First-principles data

We ran PBE+D3 on Ga5P4As(11-20) surface (R3m, No. 160) (7.8 Å film) and found that its electron affinity is 4.02 eV.
When As substituting for Te in a sheet of MoTe2 (12.5% As) is calculated with hybrid DFT (HSE06) (remark: doubtful), the electron affinity is 4.78 eV.
We ran DFT-PBE on a two-dimensional crystal of GaAl5Se6 (remark: doubtful) and found that its electron affinity is 3.68 eV.
We ran DFT (r2SCAN) on a (110)-oriented surface of sinoite (disilicon dinitride oxide) (9.4 Å film) and found that its electron affinity is 2.74 eV.
We ran rev-vdW-DF2 on a two-dimensional crystal of ZrHf4Se10 (C2/m, No. 12) (1 layer) and found that its electron affinity is 5.21 eV.
We ran HSE06@PBE on the (001) surface of CdBiS2Cl (Pnma) (6.3 Å film) and found that its electron affinity is 4.04 eV.
We ran DFT-PBE on a two-dimensional crystal of Bi2Sb2Se3Te3 (remark: doubtful) and found that its electron affinity is 4.95 eV.
When chalcopyrite copper indium selenide(110) surface (I-42d, No. 122) (6.1 Å film) is calculated with hybrid DFT (HSE06), the electron affinity is 4.24 eV. In the lab, CuInSe2 (chalcopyrite, I-42d) shows an electron affinity of 4.58 eV (300 K).
We ran r2SCAN+D3(BJ) on a sheet of 2H-WS2 (P63/mmc) (2 layers) and found that its electron affinity is 3.92 eV. Experiment gives WS2 (R3m) an electron affinity of 3.62 eV (film, 1 layer, inverse photoemission with UPS).
When indium(II) telluride(010) surface (C2/m, No. 12) (8.9 Å film) is calculated with hybrid DFT (HSE06), the electron affinity is 4.24 eV.
When a two-dimensional crystal of vanadium oxymonochloride (Pmmn, No. 59) (2 layers) is calculated with r2SCAN+rVV10, the electron affinity is 5.44 eV.
We ran PBE+rVV10L on a two-dimensional crystal of Ga2SeS (R3m, No. 160) (2 layers) (remark: doubtful) and found that its electron affinity is 4.29 eV.
When HgCd2STe2(010) surface (Imm2, No. 44) (6.7 Å film) is calculated with SCAN, the electron affinity is 4.14 eV.
We ran rev-vdW-DF2 on a two-dimensional crystal of PbBrI (P3m1, No. 156) (1 layer) (remark: doubtful) and found that its electron affinity is 4.01 eV.
When a sheet of PbBr2 (Cmce) (3 layers) is calculated with rev-vdW-DF2, the electron affinity is 4.49 eV.
We ran DFT-PBE on α-aluminum(III) oxide(0001) surface (4.3 Å film) and found that its electron affinity is 2.15 eV. As measured, Al2O3 (phase not stated) has an electron affinity of 1.35 eV.
We ran rev-vdW-DF2 on a two-dimensional crystal of SiH (P-3m1, No. 164) (2 layers) and found that its electron affinity is 3.20 eV.
When a two-dimensional crystal of SbAsI6 (R3, No. 146) (1 layer) is calculated with r2SCAN+rVV10, the electron affinity is 3.96 eV.
We ran DFT-PBEsol on AuCsO(100) surface (Cmcm, No. 63) (8.7 Å film) and found that its electron affinity is 1.86 eV.
We ran DFT-PBE on the (11-20) surface of Ga2AlP3 (P3m1) (7.7 Å film) and found that its electron affinity is 4.23 eV.
We ran RPBE on a two-dimensional crystal of rhombohedral dibismuth triselenide (R-3m, No. 166) (2 layers) and found that its electron affinity is 4.93 eV.
When the (010) surface of Bi3SbSe2Te4 (Cm) (8.6 Å film) is calculated with DFT-PBEsol, the electron affinity is 4.28 eV.
We ran DFT (r2SCAN) on a two-dimensional crystal of MgBrI (P3m1, No. 156) (2 layers) (remark: doubtful) and found that its electron affinity is 2.35 eV.
When rutile titanium(IV) oxide(001) surface (8.9 Å film) is calculated with hybrid DFT (HSE06), the electron affinity is 3.37 eV. When TiO2 (rutile, P42/mnm) is measured, the electron affinity is 3.9 eV (approximate).
When SnGe3(11-20) surface (R3m, No. 160) (10.6 Å film, hydrogen-capped) is calculated with RPBE, the electron affinity is 3.90 eV.
When a two-dimensional crystal of Bi2Sb2S3Te2Se (Cm, No. 8) (2 layers) is calculated with revPBE+D3(BJ) (remark: doubtful), the electron affinity is 4.23 eV.
We ran rSCAN on a two-dimensional crystal of Sn2ZrSe5S and found that its electron affinity is 5.67 eV.
We ran DFT (r2SCAN) on a (0001)-oriented slab of dicerium trioxide (about 12 Å thick, with S for the outermost O) and found that its electron affinity is 5.68 eV.
We ran AM05 on a (001)-oriented surface of moganite (silicon(IV) oxide) (C2/c, No. 15) (10.3 Å film) and found that its electron affinity is 4.71 eV. Experimentally, SiO2 (phase not stated) has an electron affinity of 0.9 eV.
We ran rev-vdW-DF2 on a sheet of Ge2SSe (Pmc21) (2 layers) (remark: doubtful) and found that its electron affinity is 3.79 eV.
When calcium nitride chloride(11-20) surface (P-3m1, No. 164) (5.4 Å film) is calculated with HSE06@PBE, the electron affinity is 1.99 eV.
When the (11-20) surface of Mg2PCl (P3m1) (11.9 Å film) is calculated with RPBE, the electron affinity is 3.21 eV.